Computed values

[HSE06] Ag2HgSiS3Te(010) surface (Cm), thickness t = 11.9 Å: ionization energy = 6.26 eV
[GW (G0W0 from HSE06)] Rb2MgClBr3 (Immm): calculated band gap = 6.75 eV
[SG4] SrMg4Pd2 intermetallic (P42/mnm), neutral Mg on the Pd site, cell size N_atoms = 28: density of states within about 0.4 eV of the Fermi level = 0.433 states/eV per atom
[SG4] La2PtPdP2 (P-6m2): density of states within about 0.4 eV of the Fermi level = 0.400 states/eV per atom
[r2SCAN] Ba2CN2Br2 (C2/m): formation energy = -1.75 eV/atom
[HSE06] Hf3RhAu2Al3 intermetallic (P-62m), (10-10) surface, thickness t = 17.3 Å: work function = 3.65 eV
[HSE06] PdPtSn intermetallic (P-62m), Bi substitutional on Sn (next to 6 Pd and 3 Pt), 1 in every 9 substituted (remark: doubtful: it includes the strain energy of another functional's geometry): substitution energy = 0.99 eV
[PBEsol] La3Pt2CuIn3 intermetallic (P-62m), (10-10) surface, thickness t = 13.3 Å: work function = 2.87 eV
[HSE06] Mg4IrRh3 intermetallic (R-3m), (10-10) surface, thickness t = 3.8 Å (remark: doubtful: it includes the strain energy of another functional's geometry): surface energy = 1.74 J/m2
[PBEsol] Y5Sn3 intermetallic (P63/mcm), Sb substitutional on Sn, 1 in every 12 substituted: density of states within about 0.4 eV of the Fermi level = 0.719 states/eV per atom
[r2SCAN+SOC] Hf2Nb3C2N3(100) surface (C2/m), thickness t = 9.2 Å: density of states within about 0.2 eV of the Fermi level = 0.489 states/eV per atom
[HSE06] NaIBr2(11-20) surface (P63/mmc), thickness t = 11.5 Å: mean distance to the nearest neighbour = 2.769 Å, distance between the film's outermost nuclei = 9.484 Å, shortest distance between two atoms = 2.696 Å
[r2SCAN+rVV10] hafnium cobalt silicide HfCoSi (P4/nmm): density of states within about 0.2 eV of the Fermi level = 0.641 states/eV per atom
[PBEsol] lead oxide Pb3O4 (Pbam): volume = 16.5 Å³/atom; vs experiment: Pb3O4 (P42/mbc): volume = 18.20 Å³/atom (293 K, diffraction)
[r2SCAN+rVV10] hexagonal WN (P-6m2), Se substitutional on N, 1 in every 18 substituted: substitution energy = 4.38 eV
[HSE06] MgScHf intermetallic (P4/nmm) (remark: doubtful: it includes the strain energy of another functional's geometry): formation energy = -0.01 eV/atom